monoclinic SnGeSi2O8 [C2, no. 5], -0.8% uniaxial deformation along [100] by DFT-LDA → calculated direct gap E_g,dir 3.337 eV
rhombohedral CdCO3 [R-3c, no. 167], with the lattice vectors of MgCO3 by PBE+D3 → calculated direct gap E_g,dir 4.424 eV
orthorhombic ordered Hf0.25Ti0.75O2 [Immm, no. 71] by GFN1-xTB (tight binding) → calculated direct gap E_g,dir 1.506 eV
rhombohedral ScAlO3 [R3c, no. 161], +1.6% isotropic strain within the (0001) plane by optB86b-vdW → calculated direct gap E_g,dir 4.754 eV
wurtzite InP [P63mc] by PBE0+D3(BJ)+SOC → calculated direct gap E_g,dir 2.166 eV; vs expt.: InP (P63mc): band gap 1.42 eV (nanostructure, 300 K, photoluminescence)
hexagonal MnS [P6_3/mmc, no. 194], -0.8% uniaxial deformation along [11-20] by GGA-PBE (remark: doubtful: the gap is so narrow that the bands may be crossed or inverted) → calculated direct gap E_g,dir 0.295 eV
VAlO3 [R3c], spins alternating (0001) planes by GGA-PBE → calculated direct gap E_g,dir 0.295 eV
trigonal ordered Ga0.5Al0.5N [P3m1, no. 156], +1.5% isotropic strain within the (0001) plane by HSE06@PBE → calculated direct gap E_g,dir 3.809 eV
BaTiO3 [Amm2] by LAK → calculated direct gap E_g,dir 3.092 eV; vs expt.: BaTiO3 (P4mm): smallest direct gap 3.05 eV (298 K, optical absorption)
rhombohedral InScO3 [R3c, no. 161] by GGA-PBE → calculated direct gap E_g,dir 2.693 eV
zinc-blende ZnS, +0.8% isotropic strain within the (001) plane by PBEsol0 → calculated direct gap E_g,dir 3.690 eV; vs expt.: unstrained ZnS (zincblende, F-43m): band gap 3.54 eV (300 K, direct)
tetragonal Na3PS4 [P-42_1c, no. 114], pressurized to 6 GPa by HSE06@PBE → calculated direct gap E_g,dir 2.982 eV; vs expt.: Na3PS4 (P-421c) at ambient pressure: band gap 4.05 eV (powder, UV-vis diffuse reflectance)
tetragonal PbTiO2S [P4/mmm, no. 123] by HSE06 hybrid DFT → calculated direct gap E_g,dir 0.938 eV
wurtzite ZnO, -1.5% isotropic strain within the (0001) plane by GGA-PBEsol → calculated direct gap E_g,dir 0.698 eV; vs expt.: unstrained ZnO (P63mc): band gap 3.3 eV (298 K)
monoclinic HfO2 [P2_1/c, no. 14] by optB88-vdW → calculated direct gap E_g,dir 4.143 eV; vs expt.: smallest direct gap 5.61 eV (monoclinic, powder, 300 K, diffuse reflectance)
orthorhombic SrZrO3 [Pnma, no. 62] by HSE06@PBE → calculated direct gap E_g,dir 5.645 eV